DFT results

Measurements on BeO (P63mc) find a volume of 6.90 Å³/atom (diffraction). Measurements on BeO (α, P63mc) find a formation enthalpy of -145.4 kcal/mol (298 K). BeO (space group Pnma) (compare: structure) was studied in LDA, where its volume in the local-density approximation equals 6.87 Å3/atom and its LDA-calculated formation enthalpy ΔH_f at 0 K equals -3.030 eV/atom. BeGa2O4 (space group P21/m) (compare: mixture) was studied in LDA, where its volume in the local-density approximation equals 10.91 Å3/atom and its LDA-calculated formation enthalpy ΔH_f at 0 K equals -2.371 eV/atom. AlHf7N8 (space group P3m1) (compare: mixture) was studied in LDA, where its volume in the local-density approximation equals 11.14 Å3/atom and its LDA-calculated formation enthalpy ΔH_f at 0 K equals -1.969 eV/atom. BiAgNdLi2 (space group P4/nmm) (compare: mixture) was studied in LDA (remark: 4f levels left out), where its volume in the local-density approximation equals 20.45 Å3/atom and its LDA-calculated formation enthalpy ΔH_f at 0 K equals -0.549 eV/atom. Ag3Li (space group Pm-3m) (compare: elements) was studied in LDA, where its volume in the local-density approximation equals 15.26 Å3/atom and its LDA-calculated formation enthalpy ΔH_f at 0 K equals -0.155 eV/atom. AlInO3 (space group Pnma) (compare: mixture) was studied in LDA, where its volume in the local-density approximation equals 9.54 Å3/atom and its LDA-calculated formation enthalpy ΔH_f at 0 K equals -2.617 eV/atom. Within LDA, MgSrNa (space group P3m1) (compare: mixture) is found to have a volume in the local-density approximation of 32.94 Å3/atom and a LDA-calculated formation enthalpy ΔH_f at 0 K of -0.034 eV/atom. CaCu2Al (space group P63/mmc) (compare: mixture) was studied in LDA, where its volume in the local-density approximation equals 18.01 Å3/atom and its LDA-calculated formation enthalpy ΔH_f at 0 K equals -0.266 eV/atom. Within LDA, Sn2GeAs2 (space group R-3m) (compare: mixture) is found to have a volume in the local-density approximation of 22.46 Å3/atom and a LDA-calculated formation enthalpy ΔH_f at 0 K of -0.007 eV/atom. Bi2Pb4Te (space group R-3m) (compare: mixture) was studied in LDA, where its volume in the local-density approximation equals 32.44 Å3/atom and its LDA-calculated formation enthalpy ΔH_f at 0 K equals -0.040 eV/atom. Ga2BeGeN4 (space group P-42m) (compare: mixture) was studied in LDA, where its volume in the local-density approximation equals 10.00 Å3/atom and its LDA-calculated formation enthalpy ΔH_f at 0 K equals -0.817 eV/atom. Within LDA, Pd2Mn (space group Immm) (compare: structure) is found to have a volume in the local-density approximation of 13.60 Å3/atom, a LDA-calculated formation enthalpy ΔH_f at 0 K of -0.066 eV/atom and a LDA max. site moment of 3.39 μ_B. Within LDA, LuZrCdTl5 (space group P4/mmm) (compare: mixture) is found to have a volume in the local-density approximation of 22.67 Å3/atom and a LDA-calculated formation enthalpy ΔH_f at 0 K of -0.166 eV/atom. Within LDA, In5Pd4Ni (space group P4/mmm) (compare: mixture) is found to have a volume in the local-density approximation of 16.16 Å3/atom and a LDA-calculated formation enthalpy ΔH_f at 0 K of -0.460 eV/atom. Ga2InNi3 (space group P6/mmm) (compare: mixture) was studied in LDA, where its volume in the local-density approximation equals 14.15 Å3/atom and its LDA-calculated formation enthalpy ΔH_f at 0 K equals -0.384 eV/atom. Within LDA, GaFe7Ba8Si4O28 (space group P2) (compare: mixture) is found to have a volume in the local-density approximation of 14.85 Å3/atom, a LDA-calculated formation enthalpy ΔH_f at 0 K of -2.550 eV/atom and a LDA max. site moment of 3.13 μ_B.